{"formula": "Mg3SeTe2", "sg": "P3m1", "xc": "GW (G0W0@PBE)", "calculated lowest direct bandgap [eV]": 3.088}
{"formula": "PtCu6", "sg": "R-3m", "xc": "PET-OMat-S (machine-learned potential)", "Voigt–Reuss–Hill shear modulus [GPa]": 57.14, "Hill-averaged Young's modulus [GPa]": 152.6, "elastic constant C11 [GPa]": 255.3, "elastic constant C12 [GPa]": 110.6, "elastic constant C13 [GPa]": 102.4, "elastic constant C33 [GPa]": 247.0}
{"formula": "SnHg3Hf4O12", "sg": "Im-3", "xc": "HSE06@PBE", "calculated lowest direct bandgap [eV]": 3.966}
{"formula": "Li2Sr3V4O13", "sg": "I4/mmm", "xc": "PBE+U", "net spin moment [μ_B/atom]": 0.09}
{"formula": "HT-lithium cobalt oxide", "case": "ε_[0001] = +1%, uniaxial", "xc": "DFT-PBE", "cell volume per atom [A^3/atom]": 8.3, "experiment": "unstrained LiCoO2 (R-3m): volume = 8.04 Å³/atom (298 K, diffraction)"}
{"formula": "PtPdSi2", "sg": "Pmn2_1", "case": "ε_[100] = +0.5%, uniaxial", "xc": "MACE-MPA-0 (machine-learned potential)", "E(ε) − E(0) [meV atom⁻¹]": 0.111, "applied uniaxial stress (σ > 0 for tension) [GPa]": 0.482}
{"formula": "In2GaAlO6", "sg": "Cm", "xc": "MACE-MPA-0 (machine-learned potential)", "remark": "without LO-TO splitting", "ω_max(Γ) [cm⁻¹]": 676}
{"formula": "NbNiSi", "sg": "F-43m", "xc": "DFT-PBEsol", "ΔEf [eV/atom]": -0.43}
{"formula": "NiAl (nickel monoaluminide)", "sg": "R-3m", "case": "(0001) biaxial strain, ε = -0.8%", "xc": "DFT-PBE", "electronic density of states near the Fermi level (within about 0.2 eV) [states/eV per atom]": 0.416, "⟨vF⟩ [10⁵ m/s]": 6.121, "E(ε) − E(0) [meV atom⁻¹]": 1.465, "average in-plane stress (σxx + σyy)/2 (tensile > 0) [GPa]": -2.319}
{"formula": "CdHgS2", "sg": "P3m1", "case": "ε_[0001] = +2%, uniaxial", "xc": "Stillinger-Weber (force field)", "remark": "without LO-TO splitting", "ω_max(Γ) [cm⁻¹]": 367}
{"formula": "ZrCoH3", "sg": "Cmcm", "xc": "DFT-PBEsol", "net spin moment [μ_B/atom]": 0.11}
{"formula": "SnSiO4", "sg": "P2", "xc": "DFT-PBE", "remark": "doubtful", "direction-averaged hole mass mh (harmonic mean) [m_e]": 5.438}
{"formula": "BaAl2HfO6", "sg": "Imm2", "xc": "MACE-MPA-0+D3(BJ) (machine-learned potential)", "ΔEf [eV/atom]": -3.17}
{"formula": "CaCdZn6S8", "sg": "P-42m", "xc": "DFT-r2SCAN", "remark": "doubtful: it includes the strain energy of another functional's geometry", "ΔEf [eV/atom]": -1.05}
{"formula": "Cd3S2Se", "sg": "P3m1", "case": "-2% biaxial strain in the (0001) plane", "xc": "PBE0@PBE", "calculated lowest direct bandgap [eV]": 2.183}
{"formula": "Zr3Ti2O10", "sg": "I4/mmm", "case": "4.5 GPa", "xc": "DFT-PBE", "cell volume per atom [A^3/atom]": 10.3}
{"formula": "TlMnPO4", "sg": "P21/c", "xc": "PBE+U", "cell volume per atom [A^3/atom]": 15.9}
{"formula": "Ga3AlN3As", "sg": "R3m", "xc": "MACE-MPA-0 (machine-learned potential)", "cell volume per atom [A^3/atom]": 13.7}
{"formula": "SrAu2", "sg": "P6/mmm", "case": "-1.5% biaxial strain in (0001), no Poisson relaxation", "xc": "PET-OMAD-S (machine-learned potential)", "E(ε) − E(0) [meV atom⁻¹]": 7.346, "average in-plane stress (σxx + σyy)/2 (tensile > 0) [GPa]": -3.356}
{"formula": "CdGeO3 (cadmium metagermanate)", "sg": "R-3", "case": "at the lattice parameters of MnGeO3", "xc": "DFT-r2SCAN", "calculated electronic band gap [eV]": 2.90}
{"formula": "ilmenite-type zinc metasilicate", "sg": "R-3", "xc": "DFT-PBE", "remark": "doubtful: it includes the strain energy of another functional's geometry", "E − E(Cm) [meV atom⁻¹]": -174.2}
{"formula": "La2Si2O7 (lanthanum disilicate)", "sg": "P2_1/m", "xc": "DFT-HSE06", "calculated lowest direct bandgap [eV]": 6.689}
{"formula": "LuLaTe6", "case": "free-standing 2D crystal, isotropic in-plane strain of -1.5%", "xc": "DFT-PBE", "electronic density of states near the Fermi level (within about 0.2 eV) [states/eV per atom]": 0.219, "E(ε) − E(0) [meV atom⁻¹]": 6.014, "mean in-plane stress (σxx + σyy)/2 (negative in compression) [N/m]": -2.966}
{"formula": "CuAgCl2", "sg": "P4/mmm", "xc": "DFT (LDA)", "remark": "doubtful: it includes the strain energy of another functional's geometry", "ΔEf [eV/atom]": -0.37}